{"compound": "C", "space_group": "No. 69", "system": "oxygen substitutional, substituted fraction x = 1/48", "method": "optB88-vdW", "remark": "doubtful", "net spin magnetisation per cell [Bohr magnetons]": 0.202, "largest single-site spin moment (m_max) [Bohr magnetons]": 0.022}
{"compound": "(11-20) CdZnNBr surface", "space_group": "No. 160", "system": "6.9 Å thick layer", "method": "DFT-PBE", "computed minimum vertical band gap [eV]": 0.628}
{"compound": "Cd2TeSe", "space_group": "No. 115", "method": "DFT-HSE06", "computed bandgap [eV]": 1.25}
{"compound": "LiGaS2", "space_group": "P-3m1", "system": "(10-10) surface, 18.3 Å film", "method": "PBE+D3(BJ)", "ionization energy [eV]": 6.25}
{"compound": "GeSb2Te4", "system": "neutral tellurium monovacancy (next to 6 Sb) in a sheet, 28-atom host supercell, chemical potentials taken from the elemental phases", "method": "BLYP", "remark": "doubtful: it includes the strain energy of another functional's geometry", "defect formation energy [eV]": 1.14}
{"compound": "zinc-blende SiC", "method": "DFT-PBEsol", "volume [Å3/atom]": 10.3, "lab value": "volume = 10.35 Å³/atom (diffraction)"}
{"compound": "Al6AsP2Sb3", "space_group": "No. 25", "method": "DFT-HSE06", "remark": "doubtful: it includes the strain energy of another functional's geometry", "mixing energy relative to Al2AsSb and Al2PSb in the Pmm2 structure [meV atom⁻¹]": 1.998}
{"compound": "Sn5Ge3Si2", "space_group": "No. 8", "method": "DFT-PBE", "formation energy [eV/atom]": 0.09}